Calculated properties

Al₄Pd₂Zn (#65) by rev-vdW-DF2 -> electronic DOS in a window of about ±0.2 eV centered on the Fermi energy 0.222 states/eV per atom
HfNi4 (I4/m) by HISS -> electronic DOS in a window of about ±0.2 eV centered on the Fermi energy 0.601 states/eV per atom
AgLa₃Mg₂ (#123) by optB88-vdW -> electronic DOS in a window of about ±0.2 eV centered on the Fermi energy 1.045 states/eV per atom
Al₂Ga₂SrZn₂ (#166), on the lattice of SrMg2Zn2Ga2 by AM05 -> electronic DOS in a window of about ±0.2 eV centered on the Fermi energy 0.325 states/eV per atom
As₂LaNiPd (#119), +0.5% biaxial strain in the (110) plane by DFT (LDA) -> electronic DOS in a window of about ±0.2 eV centered on the Fermi energy 0.392 states/eV per atom
alpha-IrV (#65) by rev-vdW-DF2 -> electronic DOS in a window of about ±0.2 eV centered on the Fermi energy 0.601 states/eV per atom, Fermi velocity averaged over the Fermi surface 2.984 10⁵ m/s
Ga₂Mg₃Rh (#71), -1% uniaxial strain along [100] by hybrid DFT (HSE06) (remark: doubtful: it relaxed to a cell whose proportions differ from the given one's by over 8%) -> electronic DOS in a window of about ±0.2 eV centered on the Fermi energy 0.340 states/eV per atom, total energy per atom referenced to zero strain 0.462 meV atom⁻¹, σ (uniaxial, tension positive) -0.924 GPa
AgCuInSc (#216), +1% biaxial strain in the (001) plane by hybrid DFT (HSE06) -> electronic DOS in a window of about ±0.2 eV centered on the Fermi energy 0.301 states/eV per atom, Fermi velocity averaged over the Fermi surface 7.272 10⁵ m/s, total energy per atom referenced to zero strain 0.866 meV atom⁻¹, average in-plane stress (σxx + σyy)/2 (tensile > 0) 0.697 GPa
SnTi₃Zn₂ (#123) by vdW-DF3-opt2 -> electronic DOS in a window of about ±0.2 eV centered on the Fermi energy 0.947 states/eV per atom
AlCo₂Sc₂ (#71) by WC -> electronic DOS in a window of about ±0.2 eV centered on the Fermi energy 0.805 states/eV per atom
CsCl-type cobalt aluminide by vdW-DF-cx -> electronic DOS in a window of about ±0.2 eV centered on the Fermi energy 0.495 states/eV per atom, Fermi velocity averaged over the Fermi surface 3.075 10⁵ m/s
LuMn2Si2 (I4/mmm) by TM -> electronic DOS in a window of about ±0.2 eV centered on the Fermi energy 0.536 states/eV per atom, electron spin polarization in an energy window around EF -12.12 %, largest atomic spin magnetic moment 1.910 Bohr magnetons
D019 Fe3Ga (P63/mmc), -0.8% uniaxial strain along [0001] by DFT (LDA) -> electronic DOS in a window of about ±0.2 eV centered on the Fermi energy 1.112 states/eV per atom, electron spin polarization in an energy window around EF 11.15 %, largest atomic spin magnetic moment 1.734 Bohr magnetons, total energy per atom referenced to zero strain 0.744 meV atom⁻¹, σ (uniaxial, tension positive) -2.585 GPa; vs observed: unstrained Fe3Ga (Fm-3m): ordered moment = 1.7 μB (for Fe)
AuNb₃ (#65) by r²SCAN+rVV10 -> electronic DOS in a window of about ±0.2 eV centered on the Fermi energy 0.705 states/eV per atom, Fermi velocity averaged over the Fermi surface 4.608 10⁵ m/s
CuMgScZn (#216) by DFT (r2SCAN) -> electronic DOS in a window of about ±0.2 eV centered on the Fermi energy 0.502 states/eV per atom, Fermi velocity averaged over the Fermi surface 5.622 10⁵ m/s
LaIrSn3 (I4mm) by vdW-DF-cx -> electronic DOS in a window of about ±0.2 eV centered on the Fermi energy 0.349 states/eV per atom